Simulation summary

DFT (LDA) gives ordered HgSe<sub>0.25</sub>S<sub>0.75</sub> (Pm, No. 6) (compare: mixture) a volume in LDA of 22.95 Å³ per atom and a formation energy in LDA of -0.135 eV per atom.
DFT (LDA) gives Cu2IrO3 (C2/m) (compare: mixture) a volume in LDA of 11.29 Å³ per atom, a formation energy in LDA of -0.697 eV per atom and a largest moment on an atom in LDA of 0.57 μB.
DFT (LDA) predicts that Hg<sub>3</sub>Re<sub>2</sub>O<sub>8</sub>S<sub>2</sub> (R-3m, No. 166) (compare: mixture) has a volume in LDA of 17.75 Å³ per atom and a formation energy in LDA of -1.262 eV per atom.
DFT (LDA) predicts that Pd<sub>2</sub>AgGa intermetallic (P4/mmm, No. 123) (compare: mixture) has a volume in LDA of 14.38 Å³ per atom and a formation energy in LDA of -0.464 eV per atom.
DFT (LDA) gives Ti<sub>6</sub>Nb<sub>7</sub>Mo<sub>3</sub>Cu<sub>2</sub> intermetallic (P4mm, No. 99) (compare: mixture) a volume in LDA of 15.55 Å³ per atom and a formation energy in LDA of -0.056 eV per atom.
DFT (LDA) gives La(OH)<sub>3</sub>·5H<sub>2</sub>O (Cm, No. 8) (compare: mixture) a volume in LDA of 8.59 Å³ per atom and a formation energy in LDA of -1.590 eV per atom.
DFT (LDA) gives Ca<sub>2</sub>PtAu intermetallic (Fm-3m, No. 225) (compare: structure) a volume in LDA of 20.50 Å³ per atom and a formation energy in LDA of -0.850 eV per atom.
DFT (LDA) predicts that BeB<sub>2</sub>C<sub>2</sub> (Pmmn, No. 59) (compare: elements) has a volume in LDA of 7.51 Å³ per atom and a formation energy in LDA of -0.111 eV per atom.
DFT (LDA) predicts that the palladium lead bismuth sulfide Pd<sub>3</sub>PbBiS<sub>2</sub> (R-3m, No. 166) (compare: mixture) has a volume in LDA of 19.73 Å³ per atom and a formation energy in LDA of -0.418 eV per atom.
DFT (LDA) gives the rhodium copper silicide Rh<sub>2</sub>CuSi (Fm-3m, No. 225) (compare: mixture) a volume in LDA of 12.06 Å³ per atom and a formation energy in LDA of -0.580 eV per atom.
DFT (LDA) predicts that Sr2Hf2Ta2O11 (P-1) (compare: mixture) has a volume in LDA of 12.18 Å³ per atom and a formation energy in LDA of -3.546 eV per atom.
DFT (LDA) predicts that Pb<sub>2</sub>Fe(CN)<sub>6</sub> (P-3, No. 147) (compare: mixture) has a volume in LDA of 15.34 Å³ per atom and a formation energy in LDA of 0.176 eV per atom.
DFT (LDA) predicts that ordered CuTe<sub>0.5</sub>S<sub>1.5</sub> (Cm, No. 8) (compare: mixture) has a volume in LDA of 18.27 Å³ per atom and a formation energy in LDA of -0.139 eV per atom.
DFT (LDA) gives the uranium cobalt boride U<sub>2</sub>Co<sub>5</sub>B<sub>4</sub> (Fmmm, No. 69) (compare: mixture) a volume in LDA of 10.48 Å³ per atom, a formation energy in LDA of -0.423 eV per atom and a largest moment on an atom in LDA of 0.79 μB.
DFT (LDA) predicts that ordered W<sub>0.5</sub>Mo<sub>0.5</sub>Te<sub>2</sub> (Pmma, No. 51) (compare: mixture) has a volume in LDA of 24.05 Å³ per atom and a formation energy in LDA of -0.194 eV per atom.
DFT (LDA) gives anticotunnite Na<sub>2</sub>S (compare: structure) a volume in LDA of 19.86 Å³ per atom and a formation energy in LDA of -1.095 eV per atom. In the lab, Na2S (Fm-3m) shows a volume of 23.39 Å³/atom (diffraction) and a formation enthalpy of -373.2 kJ/mol (298 K).
DFT (LDA) gives YAuSi (P63/mmc) (compare: elements) a volume in LDA of 19.41 Å³ per atom and a formation energy in LDA of -0.929 eV per atom. When YAuSi (P63mc) is measured, the volume is 20.03 Å³/atom (diffraction).
DFT (LDA) gives BaMnON (P4/nmm, No. 129) (compare: mixture) a volume in LDA of 13.86 Å³ per atom, a formation energy in LDA of -1.580 eV per atom and a largest moment on an atom in LDA of 2.73 μB.
DFT (LDA) gives Zn(OH)<sub>2</sub>·2H<sub>2</sub>O (C2, No. 5) (compare: mixture) a volume in LDA of 7.33 Å³ per atom and a formation energy in LDA of -1.341 eV per atom.
DFT (LDA) predicts that full-Heusler YPd<sub>2</sub>Bi (compare: mixture) has a volume in LDA of 19.36 Å³ per atom and a formation energy in LDA of -0.767 eV per atom.
DFT (LDA) gives OsGe<sub>4</sub>P<sub>4</sub> (P1, No. 1) (compare: mixture) a volume in LDA of 17.63 Å³ per atom and a formation energy in LDA of -0.216 eV per atom.
DFT (LDA) gives CeNiAl intermetallic (P-62m, No. 189) (compare: mixture) a volume in LDA of 17.29 Å³ per atom and a formation energy in LDA of -0.519 eV per atom.